DFT-PBE gives Ta2MoHg (Fm-3m, no. 225) (pressurized to 12 GPa) a volume of 17.1 A^3/atom.

DFT-PBE gives AgAs3 (Pm-3m, no. 221) a volume of 19.5 A^3/atom.

In experiments on RuP4 (P-1), the volume is 15.44 Å³/atom (diffraction). PET-MAD-S 1.6 (machine-learned potential) predicts that α-RuP4 (P21/c) has a volume of 15.7 A^3/atom.

SevenNet-l3i5 (machine-learned potential) predicts that ordered PdGe0.25Si0.75 (Pm, no. 6) has a volume of 15.5 A^3/atom.